Computed values

compound & symmetry & system & method & remark & result & experiment \\
\hline
tetragonal In₃P₂As & I4/mmm & Zn_In (next to 1 As and 5 P), 1 of 15 replaced & PBEsol & - & average DOS within approximately ±0.4 eV of the Fermi level 0.477 states/eV per atom & - \\
Cd2AsBr & R3m & sheet, 2 layers & PBE+D3(BJ) & - & cleavage energy E_cl 0.3 J m⁻² & - \\
orthorhombic titanium orthosilicate(010) surface & Cmmm & 15.9 Å thick film & SCAN & - & E_vac − E_VBM 7.9 eV & - \\
monoclinic Hf₄GeSiN₈ & C2/m & - & PBEsol & - & directional harmonic mean hole mass ⟨1/m_h*⟩⁻¹ 0.576 mₑ & - \\
L11 CuNi & R-3m & - & PBEsol & - & mean atomic volume 11 Å3/atom & - \\
orthorhombic NiPtGeSi(100) surface & Pmn2₁ & 5.3 Å thick film & PBE & doubtful: it includes the strain energy of another functional's geometry & γ_surf 1.4 J m⁻² & - \\
ZnO & F-43m & Y substituting for Zn, 1 in 16 & PBEsol & - & lattice constant a 4.601 Å; average distance from the impurity site to the 4 nearest atoms 2.131 Å; relative change in mean atomic volume 3.390 % & - \\
trigonal intermetallic SrMg₂Bi₂ & P-3m1 & neutral V_Mg, 30 atoms per supercell & r2SCAN & - & theoretical occupied-unoccupied gap 0.000 eV & - \\
rhombohedral sodium lutetium sulfide & R-3m & - & LDA & - & mean atomic volume 20 Å3/atom & volume 21.69 Å³/atom (300 K, diffraction) \\
rock salt magnesium telluride & - & neutral V_Te, Te-rich limit, 54-atom supercell & PBE+D3 & doubtful: it includes the strain energy of another functional's geometry & E_form 2.2 eV & - \\
monoclinic ZnCdP₂S₆ & C2 & - & PBE+D3(BJ) & - & formation energy from the elements -0.5 eV atom⁻¹ & - \\
fct PtCo & - & - & PET-OMat-S (machine-learned potential) & - & mean atomic volume 13 Å3/atom & volume 13.34 Å³/atom (diffraction) \\